DFT results

Calculations on TaNi2In [Fm-3m] with PBEsol yield a D(E) averaged from about 0.2 eV below to about 0.2 eV above E_F of 0.585 states/eV per atom, an average v_F of 3.686 10⁵ m/s, a polycrystalline shear modulus in the Voigt-Reuss-Hill approximation of 60.28 GPa, a VRH Young's modulus of 164.0 GPa, an elastic tensor component C11 of 234.6 GPa and an elastic tensor component C12 of 176.8 GPa.
With HISS, we obtain for Rb2TaNbO6 [Imm2] (on the lattice of K2TaNbO6) a computed minimum direct energy gap of 4.123 eV.
With LDA, we obtain for BaS3 [Aea2] (-1.2% uniaxial strain parallel to [010]) an average volume per atom of 26 Å3/atom. Experimentally, unstrained BaS3 (P21212) has a volume of 24.16 Å³/atom (diffraction).
Calculations on Ga3AlBP5 [R3m] with PBEsol yield an average volume per atom of 18 Å3/atom.
Calculations on HfCu2 [P6/mmm] with PBEsol yield an average volume per atom of 15 Å3/atom.
Calculations on CuPdAg4 [Pmmm] with SevenNet-0 (machine-learned potential) yield a heat of formation of 0.0 eV atom⁻¹.
With MS1, we obtain for geikielite (MgTiO3) [R-3] (-4.5% strain along [0001], no Poisson relaxation) an E(ε) − E(0) of 19.98 meV per atom and an applied uniaxial stress (σ > 0 for tension) of -13.66 GPa.
Calculations on WTi5 [R32] (cell parameters taken from WAl5) with r²SCAN yield a lowest Γ-point phonon frequency excluding acoustic modes (imaginary reported as negative) of 71.90 cm^-1.
With rev-vdW-DF2, we obtain for 2H-TaS2 [P6_3/mmc] (+3% strain along [1-100], no Poisson relaxation) a lowest Γ-point phonon frequency excluding acoustic modes (imaginary reported as negative) of 22.95 cm^-1.
Calculations on Cs2KCo3Se6 [C2/m] (ε_biax = -1.2% in the (100) plane) with HSE06 yield a longest Se–X distance (X = first-shell neighbor) of 2.488 Å and a strain along the (100) plane normal of 0.983 %.
Calculations on Mg2Cd3HgSe6 [P3m1] with r²SCAN (remark: without LO-TO splitting) yield a highest phonon wavenumber at q = 0 (without LO–TO splitting) of 312 cm^-1.
With HSE06, we obtain for VF3 [Pm-3m] (remark: doubtful: the run may have ended in a false, metastable or unconverged electronic or spin state) a computed E_gap of 0.0 eV.